Task: estimate the LAK result for trigonal Al4AsSb3 (P3m1) (remark: doubtful: it includes the strain energy of another functional's geometry).
Answer: ΔE_f -0.27 eV/atom

Q: What does PBEsol+U give for orthorhombic Hf2SiGeO8 (C222)?
A: The electron effective mass m* is 0.60 m0.

Measurements on Pt2Ta (Cmcm) at ambient pressure find a volume of 15.90 Å³/atom (diffraction).
Task: estimate the EAM (force field) result for orthorhombic Pt2Ta (Immm) (at 12 GPa).
Answer: atomic volume 15.3 Å³ per atom

Q: What does PBE0+SOC give for rhombohedral CdMg4Te5 (R3m)?
A: The calculated minimum direct band gap is 2.928 eV.

Task: estimate the PET-OMat-S (machine-learned potential) result for trigonal Pt9FeMn2 (P-3m1) (remark: without LO-TO splitting).
Answer: highest Γ-point phonon frequency 199 cm-1

Task: estimate the PBEsol result for rhombohedral Mo2GeSn (R-3m).
Answer: DOS within ~0.2 eV of E_F 0.836 states/eV per atom

Task: estimate the r²SCAN result for HfPdCuSn (F-43m).
Answer: atomic volume 17.0 Å³ per atom

Task: estimate the r²SCAN result for ZrTiNi2Ge2 (R3m).
Answer: atomic volume 15.8 Å³ per atom

Q: What does PET-MAD-S 1.6 (machine-learned potential) give for monoclinic AlGaIn2Sb4 (Pm)?
A: The atomic volume is 32.1 Å³ per atom.

Task: estimate the SOGGA result for MoSSe (P21/m) (on the lattice of ZrSSe).
Answer: DOS within ~0.2 eV of E_F 0.842 states/eV per atom

Q: What does HISS give for Co2AlSi (Fm-3m)?
A: The net magnetic moment μ is 0.36 μ_B/atom.

Task: estimate the PBEsol result for Ga2AlPSb2 (Imm2).
Answer: lowest zone-center optical phonon frequency (negative if imaginary) 50.90 cm-1, average lattice thermal conductivity at 300 K 16.39 W m-1 K-1 and average κ_L at 300 K (isotopically pure) 16.67 W m-1 K-1

Task: estimate the ωB97X result for tetragonal ZnMg2O3 (P4/nmm) (+3% uniaxial strain along [100]).
Answer: calculated minimum direct band gap 9.864 eV

Q: What does r²SCAN give for monoclinic PtNiTa10 (C2/m)?
A: The atomic volume is 17.1 Å³ per atom.

Q: What does r²SCAN give for Sr2N2Cl (C2/c) (-1% biaxial strain in the (001) plane)?
A: The a-axis length is 14.51 Å, the lattice parameter b is 4.063 Å, the cell parameter along the c axis is 6.829 Å, the mass per unit volume is 4.034 g/cc, the average nearest-neighbour interatomic distance is 2.078 Å and the shortest N nearest-neighbour distance is 1.313 Å.

In experiments on SnPtTi (F-43m), the volume is 19.48 Å³/atom (diffraction).
Q: What does LDA give for half-Heusler SnPtTi?
A: The atomic volume is 19.0 Å³ per atom.

Q: What does LDA give for tetragonal ZnYSr (P4/nmm)?
A: The DOS within ~0.2 eV of E_F is 1.253 states/eV per atom.

Task: estimate the optB88-vdW result for monoclinic Be2RbF5 (C2) (+1.5% shear strain between [010] and [100]).
Answer: calculated E_g 7.39 eV

Q: What does PBEsol give for trigonal HgCd5S4Se2 (P3m1) (remark: doubtful)?
A: The κ_L along the c axis at 300 K is 2.383 W m-1 K-1.

When unstrained BaSi2 (P6/mmm) is measured, a = 4.39, c = 4.83 Å (diffraction). When unstrained BaSi2 (orthorhombic BaSi2 type, Pnma) is measured, the density is 3.54 g/cm³.
Q: What does r²SCAN give for hexagonal BaSi2 (P6/mmm) (-2% biaxial strain in the (11-20) plane)?
A: The a-axis length is 4.079 Å, the cell parameter along the c axis is 5.014 Å, the mass per unit volume is 4.359 g/cc, the average nearest-neighbour interatomic distance is 2.716 Å, the shortest Ba nearest-neighbour distance is 3.409 Å and the longest Ba–X distance (X = first-shell neighbor) is 3.480 Å.

Task: estimate the r²SCAN+D3(BJ) result for Sc3Ru2Si (P4/mmm).
Answer: ΔE_f -0.73 eV/atom

Task: estimate the r²SCAN result for orthorhombic PtPdSi2 (Pmn2_1).
Answer: ΔE_f -0.61 eV/atom

Task: estimate the PBEsol+DMFT result for tetragonal CuO (P4_2/mmc) (+1.5% biaxial strain in the (100) plane).
Answer: largest long-lived d-shell local moment in the paramagnetic state 0.846 Bohr magnetons and largest instantaneous d-shell magnetic moment 0.945 Bohr magnetons

Q: What does BEEF-vdW give for hexagonal V4C2AsSe (P-6m2)?
A: The ΔE_f is -0.53 eV/atom.

Q: What does r²SCAN+D3(BJ) give for rhombohedral CrSiTe3 (R-3) (+2.4% uniaxial strain along [1-100], other dimensions held)?
A: The average nearest-neighbour interatomic distance is 2.528 Å, the shortest Si nearest-neighbour distance is 2.270 Å and the longest Si–X distance (X = first-shell neighbor) is 2.534 Å.

As measured, unstrained ZnCaOS (hexagonal, P63mc) has a band gap of 3.7 eV.
Task: estimate the SCAN0 result for hexagonal ZnCaOS (P6_3mc) (-1.5% uniaxial strain along [11-20]).
Answer: calculated minimum direct band gap 5.028 eV

Task: estimate the PBEsol result for rhombohedral Ga2PdY (R-3m).
Answer: room-temperature resistivity 27.7 uOhm cm

Task: estimate the HSE06 result for orthorhombic IrCoW (Imm2) (remark: doubtful: it relaxed to a cell whose proportions differ from the given one's by over 8%).
Answer: calculated E_g 0.00 eV

Task: estimate the HSE06 result for rhombohedral Ga2In3B2P7 (R3m).
Answer: calculated E_g 0.54 eV

Q: What does r²SCAN give for tetragonal CuCsCl2 (P4/nmm)?
A: The electron effective mass m* is 0.34 m0.

Q: What does optB88-vdW give for orthorhombic Ga2CaSr (Amm2) (remark: doubtful: it includes the strain energy of another functional's geometry)?
A: The ΔE_f is -0.49 eV/atom.

Task: estimate the HSE06+D3(BJ) result for monoclinic IBr (P2_1/c) (at 2 GPa) (remark: doubtful: it relaxed to a cell whose proportions differ from the given one's by over 8%).
Answer: lowest zone-center optical phonon frequency (negative if imaginary) 24.20 cm-1